ZnMn6Ge (P-6m2) / DFT (LDA) / mean density of states in a window of roughly ±0.2 eV centred on E_F 1.227 states/eV per atom / spin polarization near the Fermi level 17.78 % / maximum site-projected spin moment 2.823 μB
Ir2MoMg (P4/mmm) / PET-MAD-S 1.6 (machine-learned potential) (remark: without LO-TO splitting) / highest-frequency Γ mode without LO–TO splitting 318 cm⁻¹
Ru4MoNb5 (P4/mmm) / WC (remark: doubtful: it includes the strain energy of another functional's geometry) / enthalpy of formation -0.2 eV atom⁻¹
ZnCd3S3Se (R3m) / BEEF-vdW (remark: doubtful: it includes the strain energy of another functional's geometry) / enthalpy of formation -0.5 eV atom⁻¹
Ba2SbTaO6 (R-3), at 6 GPa / DFT-PBEsol / average volume per atom 14 Å3/atom
Ti5In4Al (P4/mmm) / MACE-MPA-0 (machine-learned potential) / average volume per atom 18 Å3/atom
Ni3Se (Cmcm) / DFT-PBEsol / enthalpy of formation 0.0 eV atom⁻¹
Al2Ir3Ta (P4/mmm) / SG4 / bulk elastic modulus 271 GPa
In2VAsO8 (I-4) / DFT-PBEsol (remark: doubtful) / conduction-band effective mass 3.10 mₑ
Pt5FeCr6 (Immm) / PET-OMat-S (machine-learned potential) / frequency of the lowest Γ-point optical mode (negative values denote imaginary frequencies) 76.86 cm⁻¹
Ga2PdSc2 (P4/mbm) / SevenNet-l3i5 (machine-learned potential) / G_VRH 27.89 GPa / VRH-averaged elastic modulus E 76.16 GPa / c11 117.5 GPa / c12 102.3 GPa / c13 71.83 GPa / c33 123.8 GPa
C20H17N3O3 (P1), at 4 GPa / HSE06+D3 (remark: doubtful: two programs disagree under rVV10) / conduction-band effective mass 4.19 mₑ
HfMo3N2 (P4mm) / optB86b-vdW / mean density of states in a window of roughly ±0.2 eV centred on E_F 0.498 states/eV per atom
AgTe2O5 (C2/c), on the lattice of AgSe2O5 / r2SCAN+D3(BJ) / mean density of states in a window of roughly ±0.4 eV centred on E_F 0.231 states/eV per atom
CoNi2Pd (P4/mmm) / WC / mean density of states in a window of roughly ±0.2 eV centred on E_F 1.079 states/eV per atom / ⟨v_F⟩ 3.193 10⁵ m/s / spin polarization near the Fermi level -66.75 % / maximum site-projected spin moment 1.861 μB
tetragonal CHN (I4mm), at 4 GPa / vdW-DF-cx / theoretical min. direct gap 6.020 eV
LiIr2NaO6 (R3) / MACE-MPA-0 (machine-learned potential) / G_VRH 58.09 GPa / VRH-averaged elastic modulus E 154.9 GPa / c11 254.1 GPa / c12 117.2 GPa / c13 128.8 GPa / c33 167.4 GPa
AgNi2RhMg4 (R-3m) / DFT-PBEsol / average volume per atom 15 Å3/atom
NiCa2N2 (I4/mmm), +2.4% shear strain between [001] and [110] / DFT (r2SCAN) / magnetization M 0.0 μ_B/atom
bismuth tungstate (C2/m) / DFT (r2SCAN) / average volume per atom 14 Å3/atom; vs experimental value: volume = 14.40 Å³/atom (diffraction)
VTiZr2S8 (P-3m1) / SevenNet-0+D3(BJ) (machine-learned potential) / bulk elastic modulus 40 GPa
GeTiO3 (P4mm), at 12 GPa / SCAN / average volume per atom 11 Å3/atom
GaPtLaO6 (P312) / DFT-PBEsol / theoretical band-gap energy 0.0 eV
La2Cs2SSe3 (P3m1) / DFT (r2SCAN) / frequency of the lowest Γ-point optical mode (negative values denote imaginary frequencies) 31.53 cm⁻¹
PbCuLa (P63mc), on the lattice of DyCuPb / HSE12 / theoretical band-gap energy 0.0 eV
Mn3P (Cmcm), -2.4% uniaxial strain along [010] / DFT-PBEsol / magnetization M 0.4 μ_B/atom
Ga4Te2SeS (R3m) / HSE06+D3(BJ) / enthalpy of formation -0.5 eV atom⁻¹
NiOsZr6 (I4/mmm) / DFT-PBEsol / mean density of states in a window of roughly ±0.2 eV centred on E_F 0.947 states/eV per atom
CdZn4Sc6Si (Cmmm) / hybrid DFT (HSE06) / theoretical band-gap energy 0.0 eV
CuSbTe (Pmn21) / MACE-MPA-0 (machine-learned potential) / G_VRH 15.02 GPa / VRH-averaged elastic modulus E 41.12 GPa / Poisson's ratio from the Hill-averaged bulk and shear moduli 0.369 / polycrystalline longitudinal sound velocity 3.200 km/s / v_t (polycrystal) 1.458 km/s / θ_D^el 168.4 K
SnPSe2 (P21/m) / DFT-PBEsol / average volume per atom 25 Å3/atom
Rb3CrO4 (I-42m) / DFT-PBEsol / enthalpy of formation -1.8 eV atom⁻¹